crystal, space group, case, functional, calculated energy band gap [eV], measured
tetragonal MgZr2Rh3, P4/mmm, on the lattice of MgTi2Rh3, HSE, 0.00, -
trigonal GaSiCN, P3m1, -, TM, 2.98, -
orthorhombic Sc6Li2CdGa3, Immm, -, r²SCAN, 0.00, -
rock-salt silver(I) bromide, Fm-3m, -, DFT-LDA, 0.40, band gap = 2.8 eV
monoclinic sulphur dioxide (SO2), P2_1, -, HSE06+D3, 4.42, -
trigonal ordered GeI0.5Br1.5, P-3m1, -, SCAN0, 3.46, -
orthorhombic CdVAlO4, Imma, -, HISS, 3.97, -
AsF3, Ama2, -, HSE06+D3, 6.85, -
rhombohedral CaHgCl2, R-3m, -, LC-ωPBE, 7.65, -
iridarsenite (iridium diarsenide), -, -, HSE, 1.30, "optical gap = 1.0 eV (300 K, direct, approximate)"
tetragonal BaLuTe2, P4/mmm, on the lattice of BaLaTe2, r²SCAN, 0.00, -
trigonal Cs2KNb3O9, P3m1, -, HSE, 4.27, -
monoclinic Cs3Rb3Au4I2, C2/m, -, HSE, 3.21, -
cubic CsRbKIrBr6, F-43m, -, HSE, 3.04, -
Zn3CdO2S2, C2, +3% biaxial strain in the (001) plane, GW (G0W0@HSE06), 2.43, -
orthorhombic PbMgO2, Pnma, at 8 GPa, DD-r2SCANH, 3.01, -
α-magnesium dichloride, R-3m, +3.6% shear strain between [1-100] and [11-20], HSE06+D3, 7.03, unstrained MgCl2 (R-3m): band gap = 7.5 eV (estimated from Cl K X-ray emission and absorption spectra)
tetragonal LiLaS2, I4_1/amd, -, B1WC, 3.07, -
AlTe, Fm-3m, -, HISS, 0.00, -
W2Rh, Fd-3m, -, v2-sregTM, 0.00, -
rhombohedral YTlS2, R-3m, on the lattice of YTlSe2, HSE, 2.12, -
Nb4InSiC2, P-6m2, on the lattice of Nb4InGaC2, HISS, 0.00, -
monoclinic ordered PtSi0.75Ge0.25, Pm, -, HSE, 0.00, -
orthorhombic ordered Ge0.2Si0.8C, Imm2, on the lattice of SnSi4C5, GGA-PBEsol, 1.29, -